Computed values

AsBa2O6V (Pm), keeping the Ba2SbVO6 lattice; PBEsol (remark: doubtful: the k-mesh, or the interpolation on it, may be too coarse); maximum spin magnetic moment on a single atom: 0.396 μB
Ta4Cr3Mn5 (P-6m2); PBE; maximum spin magnetic moment on a single atom: 1.050 μB
CrVO4-type O4PV (Cmcm), under uniaxial strain of -3.6% in the [100] direction, other dimensions fixed; r²SCAN (remark: not the ground state); maximum spin magnetic moment on a single atom: 1.885 μB [observed: unstrained O4PV (Cmcm): ordered moment 0.8 μB (for V, 2 K, neutron powder diffraction)]
Cs2VGe3O9 (P63/m); r²SCAN; maximum spin magnetic moment on a single atom: 0.980 μB